At the HSE06 level, OS₆Sn₂Sr₂Zn (P-42₁m, tetragonal) shows a volume of 25.1 Å³ per atom.
Experiment gives LaPd3 (Pm-3m) a volume of 18.98 Å³/atom (diffraction). At the r²SCAN+rVV10 level, AuCu3-type LaPd₃ shows a volume of 18.2 Å³ per atom.
According to vdW-DF3-opt2, 2-MnP₄ has a net magnetic moment of 0.00 μB per atom.
At the vdW-DF-cx level, KIn(TeO3)2 (Pnma) shows a formation energy of -1.42 eV per atom.